Simulation summary

## SrCaTa2O6 [Imm2]
SevenNet-l3i5 (machine-learned potential) results
cell volume per atom: 13.0 Å^3/atom

## N2SiZn [P-6m2, hexagonal]
PBE+D3(BJ) results
cell volume per atom: 11.5 Å^3/atom

## SiO2 [P6422], -0.5% uniaxial strain along [11-20]
DFT-r2SCAN results
cell volume per atom: 13.6 Å^3/atom
expt.: unstrained SiO2 (P6222): volume = 13.23 Å³/atom (diffraction)

## NbO4V [Pbcn, orthorhombic]
DFT-PBEsol results
cell volume per atom: 10.6 Å^3/atom

## S8Sn3Zr [R-3m, rhombohedral]
DFT-PBEsol results
cell volume per atom: 23.1 Å^3/atom

## GeO2Zn [P3m1, trigonal]
MACE-MPA-0 (machine-learned potential) results
cell volume per atom: 14.9 Å^3/atom

## WN [P63/mmc], -3% biaxial strain in the (0001) plane
DFT-PBEsol results
cell volume per atom: 9.6 Å^3/atom
expt.: unstrained WN (P-6m2): volume = 10.23 Å³/atom (diffraction)

## Sb2SiZn [P3m1, trigonal]
SevenNet-0 (machine-learned potential) results
cell volume per atom: 28.5 Å^3/atom

## Al6GaP7 [R3m, rhombohedral]
revPBE results
cell volume per atom: 21.3 Å^3/atom

## Si11Sn [C222, orthorhombic], at 12 GPa
DFT-PBEsol results
cell volume per atom: 14.6 Å^3/atom

## 1T-S2Ta, under uniaxial strain of -1% in the [1-100] direction
DFT (LDA) results
cell volume per atom: 17.6 Å^3/atom
expt.: unstrained S2Ta (Fmm2): volume = 35.06 Å³/atom (diffraction)

## face-centered cubic Rh
GFN1-xTB (tight binding) results
cell volume per atom: 14.3 Å^3/atom
expt.: volume = 13.75 Å³/atom (diffraction)